CaAs3 (P-1): calculated and measured properties

Density. Calculations give 4.78 g/cm³ with r²SCAN+rVV10 and 4.69 g/cm³ with r²SCAN. Experiment gives 4.78 g/cm³ (CaP3 type, X-ray density, X-ray diffraction).

Band gap. Calculations give 0.00 eV with r²SCAN+rVV10, 0.00 eV with r²SCAN and 0.00 eV with HSE06. In the lab it is 0.16 eV (triclinic CaP3-family structure, single crystal, 10 K, ARPES), 0.17 eV (roughly, at an unstated temperature, by magneto-infrared spectroscopy, on a single crystal) and 0.17 eV (triclinic CaP3-family structure, single crystal, magneto-infrared reflectivity).

Volume. Calculations give 23.43 Å³/atom with r²SCAN and 22.92 Å³/atom with r²SCAN+rVV10. In the lab it is 22.86 Å³/atom (diffraction).